Calculated properties

Q: What does GW (G₀W₀@PBE) give for LiAlS2 (P3m1, #156) ((0001) biaxial strain, ε_∥ = +3%, ε_⊥ = 0)?
A: The calculated smallest direct gap is 3.022 eV.

Task: estimate the GW (G₀W₀@PBE) result for KNbO3 (Pm-3m, #221).
Answer: calculated smallest direct gap 3.088 eV

Task: estimate the LDA result for Mo2S3Te (Imm2, #44).
Answer: calculated smallest direct gap 0.698 eV

Task: estimate the PBEsol result for Mg5ZnO6 (C2/m) (+2.4% biaxial strain in the (001) plane, other dimensions held).
Answer: calculated smallest direct gap 3.205 eV

Task: estimate the HSEsol result for Lu4Ti3O12 (R-3) (at 16 GPa).
Answer: calculated smallest direct gap 4.209 eV

Q: What does r2SCAN give for Ge2CO6 (C2, #5) ([010], [100] shear strain component = +1.5%)?
A: The calculated smallest direct gap is 4.500 eV.

Q: What does PBE0 give for CdZnO2 (P3m1, #156)?
A: The calculated smallest direct gap is 1.920 eV.

Task: estimate the PBE0@PBE result for Ga2AlP3 (P3m1, #156) (uniaxial strain ε = -1% along [0001]).
Answer: calculated smallest direct gap 3.380 eV

When Mg0.25Zn0.75O (alloy, wurtzite, P63mc) is measured, the band gap is 3.8 eV (film, 300 K, optical absorption).
Q: What does GLLB-SC give for MgZn3O4 (P3m1, #156)?
A: The calculated smallest direct gap is 3.002 eV.

Task: estimate the HSEsol result for Ti3SiO8 (C2/m, #12) ((001)-plane biaxial strain: +1%).
Answer: calculated smallest direct gap 2.860 eV

Q: What does GW (G₀W₀@PBE) give for GaScInN3 (P3m1, #156)?
A: The calculated smallest direct gap is 2.283 eV.

Q: What does HSE06@PBE give for HfZrO4 (Pc, #7) (+2% [010] uniaxial strain, lateral dimensions fixed)?
A: The calculated smallest direct gap is 6.164 eV.